1. ordered WSe1.5Te0.5, sheet, strained -2% along both in-plane axes: HSE (remark: doubtful) EA 3.56 eV
2. sodium indate (space group R-3m, #166), (0001) plane strained biaxially by +1.6%: revPBE+D3 strain energy per atom 4.619 meV/atom, mean in-plane stress (negative in compression) 3.447 GPa
3. CSn3 (space group P-4m2, #115): GGA-PBE mean atomic volume 25.4 Å^3/atom
4. ordered InP0.2As0.8 (space group I-4, #82), (001) plane strained biaxially by -1%: SevenNet-0 (machine-learned potential) strain energy per atom 1.154 meV/atom, mean in-plane stress (negative in compression) -0.652 GPa
5. cubic CsCdCl3 (space group Pm-3m), +3% biaxial strain in the (001) plane: SevenNet-l3i5+D3(BJ) (machine-learned potential) mean atomic volume 30.4 Å^3/atom [measured: unstrained CsCdCl3 (Pm-3m): volume 28.12 Å³/atom (diffraction)]
6. Cr3Si-type trimolybdenum silicide: GGA-PBEsol electronic density of states near the Fermi level (within about 0.2 eV) 0.408 states/eV per atom
7. ordered Sn0.5Si0.5O2 (space group I41md, #109): HSE06@PBE computed bandgap 3.98 eV
8. TiSiN2O (space group Cm, #8): GGA-PBEsol mean atomic volume 13.1 Å^3/atom
9. InP (space group P63mc), on the lattice of InAs: PET-MAD-S 1.6 (machine-learned potential) elastic modulus C44 27.10 GPa, Poisson's ratio νH in the Hill approximation 0.210, polycrystalline longitudinal elastic wave velocity vl 4.479 km s⁻¹, transverse wave speed cT in a polycrystalline solid 2.714 km s⁻¹, θD from elastic constants 292.7 K [measured: unstrained InP (F-43m): Poisson's ratio 0.36, longitudinal speed of sound 4.99 km/s; unstrained InP (zincblende, F-43m): transverse speed of sound 3.1 km/s (300 K), Debye temperature 321 K (300 K)]
10. TiSnPb2O6 (space group Amm2, #38): GGA-PBE (remark: doubtful: it includes the strain energy of another functional's geometry) heat of formation -1.79 eV/atom
11. ZrTiSi2 (space group Pmc21): LDA electronic density of states near the Fermi level (within about 0.2 eV) 0.311 states/eV per atom
12. NaSb2 (space group C2/m, #12): r²SCAN mean atomic volume 33.3 Å^3/atom